Pt₅SSe₅Te₄ (space group P3m1), ε_biax = -2% in the (0001) plane by PBE+D3(BJ) → cell length a 3.799 angstrom, lattice constant c 25.09 angstrom, mass per unit volume 10.13 g/cm³, mean nearest-neighbour (NN) spacing 2.562 angstrom, min. Pt–1NN distance 2.488 angstrom, longest Pt bond length in the first coordination shell 2.634 angstrom
NbLi₄O₄ (space group I4/m) by revTPSS (remark: doubtful: it includes the strain energy of another functional's geometry) → E_form -2.06 eV atom⁻¹
Hf₃ZrO₈ (space group C222), under biaxial strain of +2% in the (010) plane, other dimensions fixed by DFT (PBEsol) (remark: doubtful) → directional harmonic mean hole mass ⟨1/mh*⟩⁻¹ 1.753 mₑ, total energy per atom referenced to zero strain 14.84 meV atom⁻¹
GaInN₂ (space group P3m1), fixed InScN₂ cell by DFT (r2SCAN) → calculated lowest direct bandgap 0.344 eV; vs measured: In0.5Ga0.5N (alloy, wurtzite, P63mc): band gap 1.75 eV (film, 295 K, optical absorption)
AlScO₃ (space group R32) by DFT (r2SCAN) → cell length a 5.075 angstrom, lattice constant c 13.58 angstrom, mass per unit volume 3.944 g/cm³, mean nearest-neighbour (NN) spacing 1.955 angstrom; vs measured: AlScO3 (perovskite, Pnma): density 4.28 g/cm³
Ni₃Pt₃Fe₂ (space group P4mm), ε_biax = +1% in the (001) plane by DFT (PBEsol) → V/N 12.7 Å3/atom
Sc₂Ge₂S₅ (space group P-3m1) by PBE0 → calculated lowest direct bandgap 2.060 eV
NbTaC₂ (space group R-3m) by DFT (PBE) → mass per unit volume 10.99 g/cm³, mean nearest-neighbour (NN) spacing 2.236 angstrom, cell length a 3.167 angstrom, lattice constant c 15.54 angstrom, average distance from the Ta site to its 6 nearest neighbors 2.231 angstrom
baddeleyite-type NbNO (space group P2₁/c), ε_biax = -1.5% in the (001) plane by DFT (PBEsol) → longest Nb bond length in the first coordination shell 2.170 angstrom, εzz (z normal to the (001) plane) 1.217 %
HgKAs (space group P6₃mc) by DFT (PBEsol) → V/N 32.7 Å3/atom; vs measured: HgKAs (P63/mmc): volume 29.24 Å³/atom (diffraction)
GaSc₄YN₆ (space group P4mm), at a pressure of 6 GPa by PET-MAD-S 1.6 (machine-learned potential) → V/N 11.4 Å3/atom
Al₂YLaO₆ (space group P-3m1) by revPBE → calculated bandgap energy 3.46 eV
ScYSi₂O₇ (space group C2) by DFT (r2SCAN) → mass per unit volume 3.738 g/cm³, mean nearest-neighbour (NN) spacing 1.726 angstrom, cell length a 6.720 angstrom, lattice constant b 8.694 angstrom, lattice constant c 4.690 angstrom, angle β between the conventional lattice vectors a and c 101.7 deg
CeS (space group Fm-3m), fixed LaS cell by DFT (PBEsol) → compression modulus 50 GPa; vs measured: unstrained CeS (Fm-3m): bulk modulus 82 GPa (powder, isothermal, static compression)
TiSiO₄ (space group C2), ε_biax = +1% in the (001) plane by rigid-ion Morse (force field) → V/N 20.3 Å3/atom
GeSiC2 (space group R3m) by DFT (PBE) → V/N 11.9 Å3/atom
TaK₂F₄Cl₂ (space group P4/mmm) by DFT (PBE) → E_form -2.13 eV atom⁻¹
Hg₂SeTe (space group R3m) by DFT (PBEsol) → V/N 31.8 Å3/atom
Ti₂SrBaO₆ (space group Amm2), at a pressure of 2 GPa by DFT (PBE) → calculated bandgap energy 1.99 eV; vs measured: Ba0.5Sr0.5TiO3 (alloy, Pm-3m): optical gap 3.05 eV (film, spin-coated at 5500 rpm on Si, annealed at 850 C, Tauc plot from reflectance)
SnGeTe₂ (space group R-3m), under biaxial strain of +3.6% in the (0001) plane, other dimensions fixed by DFT-LDA → total energy per atom referenced to zero strain 27.10 meV atom⁻¹, average of the two in-plane principal stresses (tension taken as positive) 3.902 GPa
TiHfN₂ (space group P-6m2) by DFT (r2SCAN) → V/N 10.6 Å3/atom
SnZnO2 (space group P4mm), at 2 GPa by HSE06@PBE → calculated lowest direct bandgap 2.170 eV
Ta₂LiNaO₆ (space group Cmmm) by DFT (r2SCAN) → electron effective mass 0.45 mₑ
fluorite-type NiSi₂, -2.4% strain along [001], no Poisson relaxation by GFN1-xTB (tight binding) → softest optical mode frequency at q = 0 (negative if unstable) 184.1 1/cm
Zn₃Cu₂MgO₆ (space group R3) by DFT (PBEsol) → net spin moment 0.17 μ_B/atom
ZnGeN₂ (space group P3m1), +2.4% strain along [11-20], no Poisson relaxation by DFT (PBE) (remark: doubtful: the gap is so narrow that the bands may be crossed or inverted) → calculated lowest direct bandgap 0.024 eV; vs measured: unstrained ZnGeN2 (Pna21): band gap 3.4 eV (photoluminescence)
AlGaIn₄As₆ (space group Cm) by PET-MAD-S 1.6 (machine-learned potential) → softest optical mode frequency at q = 0 (negative if unstable) 45.39 1/cm
Al4PAs2Sb (space group Pmm2) by DFT (PBEsol) → V/N 23.7 Å3/atom
MoNbN₂ (space group P-3m1), -1% [0001] uniaxial strain by DFT (PBEsol) → average DOS within approximately ±0.2 eV of the Fermi level 0.378 states/eV per atom, total energy per atom referenced to zero strain 2.499 meV atom⁻¹, uniaxial stress (tension positive) -7.420 GPa
Ta₂O₅ (space group Pmm2), +0.75% shear deformation between [001] and [100] by HSE06@PBE → calculated bandgap energy 3.85 eV; vs measured: unstrained Ta2O5 (Amm2): band gap 4.0 eV (powder, diffuse reflectance)
WRuO₅ (space group Pmma) by hybrid DFT (HSE06) → calculated bandgap energy 0.00 eV
Al₄GaSb₅ (space group R3m) by PET-OMat-S (machine-learned potential) (remark: without LO-TO splitting) → highest phonon wavenumber at q = 0 (without LO–TO splitting) 321 1/cm